{"compound": "Mg₃HgS₄", "space_group": "P4̄3m, No. 215", "system": "(110) plane strained biaxially by +1%", "method": "PBEsol", "lowest optical phonon at the zone centre (negative if imaginary) [cm⁻¹]": 54.26, "mean electronic relative permittivity": 5.141, "long-wavelength refractive index (mean over directions)": 2.267}
{"compound": "Sc₃In₂GaN₆", "space_group": "P3m1, No. 156", "system": "applied [11̄00]–[0001] shear of +3.38%", "method": "optPBE-vdW", "energy relative to the unstrained cell [meV/atom]": 2.462, "shear stress [GPa]": 1.575}
{"compound": "ZnCdSe₂", "space_group": "Cmmm, No. 65", "method": "SevenNet-0 (machine-learned potential)", "volume [Å³/atom]": 28.1}
{"compound": "HfTaNbC2", "space_group": "Imm2", "method": "HSE06", "lowest optical phonon at the zone centre (negative if imaginary) [cm⁻¹]": 127.7}
{"compound": "V₃Si₂Ge₄", "space_group": "C2, No. 5", "method": "r2SCAN", "mean distance from Ge to its 10 nearest neighbours [Å]": 2.650, "mean distance from Si to its 10 nearest neighbours [Å]": 2.641}
{"compound": "ScCu₄Ga", "space_group": "F4̄3m, No. 216", "method": "PET-OMAD-S (machine-learned potential)", "volume [Å³/atom]": 13.4}
{"compound": "Si₆CGe₅", "space_group": "C2, No. 5", "method": "HISS+SOC", "theoretical band gap [eV]": 0.94}
{"compound": "V₅Si", "space_group": "R3̄m, No. 166", "method": "r2SCAN", "volume [Å³/atom]": 13.3}
{"compound": "scheelite lanthanum niobate", "system": "(001) plane strained biaxially by +0.8%", "measured": "LaNbO4 (C2/c): optical gap 4.35 eV (from a fit that allows for excitons, at an unstated temperature, by diffuse reflectance, on a powder)", "method": "HISS", "theoretical band gap [eV]": 6.71}
{"compound": "WIn₂SbO₈", "space_group": "Cmmm, No. 65", "method": "LDA", "remark": "doubtful: it includes the strain energy of another functional's geometry", "energy of formation [eV/atom]": -2.03}
{"compound": "Mg₂Sc₂Cd₃Zn", "space_group": "P4̄m2, No. 115", "method": "PBEsol", "density of states within about 0.2 eV of the Fermi level [states/eV per atom]": 0.374}
{"compound": "CaMg₅P₄", "space_group": "P3̄m1, No. 164", "method": "SG4", "elastic Debye temperature [K]": 480.6}